1. Pd3NiSi8 [Cmmm], on the lattice of Co3NiSi8: PW91 N(E) within ~0.4 eV of EF 0.276 states/eV per atom
2. ZnGeCl6, two-dimensional crystal, same cell size and shape as CdGeCl6: DFT-PBEsol valence band maximum below the vacuum level 7.81 eV
3. Co3Bi2Te2 [C2/m]: DFT-PBE formation energy per atom -0.02 eV per atom
4. ordered Si1.5Ge0.5C [P3m1]: DFT-r2SCAN N(E) within ~0.4 eV of EF 0.160 states/eV per atom
5. Mg4SnSe4Te [R3m]: PET-OMat-S (machine-learned potential) volume 23.4 Å3/atom
6. InGaSe2 [P-6m2]: PBE+D3(BJ) volume 26.7 Å3/atom
7. ordered NaTa0.5Nb0.5O3 [C2]: DFT-PBE volume 14.0 Å3/atom
8. InGaAsSb [R3m], +1.5% biaxial strain in the (0001) plane: PET-OMat-S (machine-learned potential) energy relative to the unstrained structure 4.362 meV/atom, average in-plane normal stress (+ tensile, − compressive) 1.517 GPa
9. ordered Ba0.5Sr0.5TiO3 [P4/mmm], -0.75% [001] uniaxial strain: DFT-PBE energy relative to the unstrained structure 0.611 meV/atom, uniaxial stress (tension positive) -1.889 GPa
10. TiGe2O6 [C2], (001)-plane biaxial strain: +1.5%: WC energy relative to the unstrained structure 0.949 meV/atom, average in-plane normal stress (+ tensile, − compressive) 0.700 GPa
11. tetragonal rutile tin dioxide, starting from the Imma phase: PBE0@PBE calculated band gap Eg 3.47 eV; vs expt.: band gap = 3.7 eV (rutile)
12. ZnSnS2 [P-6m2]: DFT-r2SCAN calculated direct band gap 0.748 eV
13. bcc magnesium: PBE+D3(BJ) N(E) within ~0.2 eV of EF 0.372 states/eV per atom, c11 29.05 GPa, c12 39.85 GPa, c44 29.84 GPa
14. tin disulfide (SnS2) [Fd-3m]: DFT-HSE06 calculated band gap Eg 1.98 eV; vs expt.: SnS2 (2H, P-3m1): band gap = 2.2 eV (indirect)
15. Cd6S5Se [P3m1]: DFT-PBE elastic Debye temperature θD 211.7 K
16. MgZnO2 [R-3m], -0.75% uniaxial strain along [0001]: DFT-r2SCAN (remark: without LO-TO splitting) highest Γ-point phonon frequency 560 cm⁻¹
17. rock-salt zirconium carbide: DFT (LDA) volume 12.5 Å3/atom; vs expt.: volume = 12.98 Å³/atom (298 K, diffraction)
18. titanium orthosilicate (TiSiO4) [Cmmm], +1.5% [001] uniaxial strain: DFT-PBEsol wavenumber of the lowest-lying optical phonon at the Brillouin zone centre (negative if imaginary) 93.05 cm⁻¹
19. GePbC2 [P-6m2]: DFT-PBE calculated band gap Eg 0.00 eV
20. ordered Mg0.5Cd0.25Zn0.25O [P4/mmm], (100)-plane biaxial strain: -1.5%: DFT-PBE unit cell dimension c 4.388 angstrom, density ρ 5.537 g cm⁻³, average nearest-neighbour interatomic distance 2.194 angstrom, shortest O–neighbor distance in the first coordination shell 2.194 angstrom, distance from O to its farthest first-shell neighbor 2.261 angstrom, perpendicular strain ε⊥ along the (100) normal 1.505 %
21. PdPtNi2Si4 [Pm]: DFT-r2SCAN shortest Si–neighbor distance in the first coordination shell 2.338 angstrom, distance from Si to its farthest first-shell neighbor 2.708 angstrom
22. FeNi2Ge [P4/mmm], (001)-plane biaxial strain: +2%: SevenNet-0 (machine-learned potential) (remark: not the ground state) volume 11.9 Å3/atom
23. TiSSe [P-3m1], same cell size and shape as HfSSe: DFT (LDA) N(E) within ~0.2 eV of EF 0.316 states/eV per atom
24. tin (Sn) [P4/nmm], +2% [001] uniaxial strain: DFT-PBEsol volume 26.3 Å3/atom; vs expt.: unstrained Sn (I41/amd): volume = 27.05 Å³/atom (diffraction)